DFT results

crystal	space group	system	theory	remark	result	observed
rhombohedral ordered Ga0.25Sc0.25In0.5N	R3m, rhombohedral	-	GGA-PBEsol	-	density 7.267 g/cm^3; average nearest-neighbor distance ⟨d_NN⟩ 2.236 Å; a 3.198 Å; unit cell dimension c 30.99 Å; Ga-site bond length averaged over the 6 nearest neighbours 2.183 Å	-
NiAs-type nickel monotelluride	-	-	AM05	-	density of states N(E) averaged over approximately E_F ± 0.2 eV 0.548 states/eV per atom	-
trigonal GaBPSb	P3m1, trigonal	-	MACE-MPA-0 (machine-learned potential)	without LO-TO splitting	highest phonon wavenumber at q = 0 (without LO–TO splitting) 432 cm⁻¹	-
rock-salt lithium fluoride	-	at 1.5 gigapascals	GGA-PBEsol	-	calculated E_gap 9.2 eV	LiF (Fm-3m) at ambient pressure: band gap = 13.7 eV (single crystal, optical absorption)
tetragonal ZnCd2Se3	I-4m2, tetragonal	-	RPBE	-	calculated E_gap 0.7 eV	ZnCd2Se3 (alloy, P63mc): band gap = 1.99 eV (295 K, photoluminescence)
rorisite (CaFCl)	P4/nmm, tetragonal	+1.5% (001) biaxial strain	optB88-vdW	-	V/N 17 Å³/atom	unstrained CaFCl (P4/nmm): volume = 17.23 Å³/atom (diffraction)
orthorhombic Al3Ag	Cmmm, orthorhombic	fixed CuAl3 cell	DFT-LDA	-	density of states N(E) averaged over approximately E_F ± 0.2 eV 0.333 states/eV per atom	-
TiTaAl2	I4/mmm	-	PET-OMat-S (machine-learned potential)	without LO-TO splitting	highest phonon wavenumber at q = 0 (without LO–TO splitting) 306 cm⁻¹	-